* GeS$_2$, freestanding sheet: PBE E$_{vac}$ − E$_{VBM}$ 5.7 eV
* MoSeTe (Cm, no. 8), freestanding sheet, 1-layer slab: HSE06@PBE (remark: doubtful) E$_{vac}$ − E$_{VBM}$ 5.6 eV
* Al$_3$AsSb$_2$ (010) (Imm2, no. 44), thickness t = 19.1 Å: PBE+D3(BJ) E$_{vac}$ − E$_{VBM}$ 4.9 eV
* ordered HgSe$_{0.5}$Te$_{0.5}$ (11-20) (P3m1, no. 156), thickness t = 6.6 Å: LDA E$_{vac}$ − E$_{VBM}$ 5.5 eV
* α-cristobalite SiO$_2$ (001), thickness t = 5.3 Å: HSE06 E$_{vac}$ − E$_{VBM}$ 8.9 eV; vs experimental value: SiO2 (amorphous): ionisation energy 9.4 eV
* GaAs (110), thickness t = 10.2 Å: HSE06@PBE E$_{vac}$ − E$_{VBM}$ 5.3 eV; vs experimental value: ionisation energy 5.47 eV (single crystal, (110) face, cleaved surface, photoelectric yield spectra)
* wurtzite InSb (P63mc), (10-10) surface, 15.9 Å film: LDA E$_{vac}$ − E$_{VBM}$ 4.7 eV; vs experimental value: InSb (F-43m): ionisation energy 4.9 eV
* CaZnO2 (R-3m), (11-20) surface, 6.4 Å film: BLYP+D3 E$_{vac}$ − E$_{VBM}$ 3.5 eV
* PbF$_4$ (I4/mmm, no. 139), freestanding sheet, 3 layers thick: r2SCAN+D3(BJ) E$_{vac}$ − E$_{VBM}$ 11.2 eV
* CdZnSSe (11-20) (P3m1, no. 156), thickness t = 8.2 Å: HSE06@PBE E$_{vac}$ − E$_{VBM}$ 6.5 eV
* SnGeCr$_2$Te$_6$, freestanding sheet: PBEsol (remark: doubtful) E$_{vac}$ − E$_{VBM}$ 4.9 eV
* GaP (110), thickness t = 3.8 Å: WC E$_{vac}$ − E$_{VBM}$ 5.6 eV; vs experimental value: ionisation energy 6.01 eV ((110) face)
* zinc-blende Si$_{0.5}$Ge$_{0.5}$ (110), H-passivated thin film, t = 5.9 Å: LDA E$_{vac}$ − E$_{VBM}$ 4.8 eV
* tetragonal SrTiO$_3$ (100), thickness t = 5.5 Å: rev-vdW-DF2 E$_{vac}$ − E$_{VBM}$ 5.7 eV; vs experimental value: SrTiO3 (cubic perovskite, Pm-3m): ionisation energy 7.5 eV ((001) face, photoelectron spectroscopy)
* InGaSeTe (P3m1, no. 156), freestanding sheet, 4 layers thick: HSE06@PBE (remark: doubtful) E$_{vac}$ − E$_{VBM}$ 5.0 eV
* LiBiI4 (Imma), (110) surface, 9.4 Å film: PBEsol E$_{vac}$ − E$_{VBM}$ 5.9 eV